Benchmark for Ni2FeSe4 (C2/m)

### Band gap
| source | value | notes |
|---|---|---|
| HSE06 | 0.00 eV | calculated |
| optB86b-vdW | 0.00 eV | calculated |
| PBEsol+DMFT | 0.00 eV | calculated |
| WC | 0.00 eV | calculated |
| r2SCAN | 0.00 eV | calculated |
| r²SCAN+rVV10 | 0.00 eV | calculated |
| experiment | 0 eV | metallic, no gap |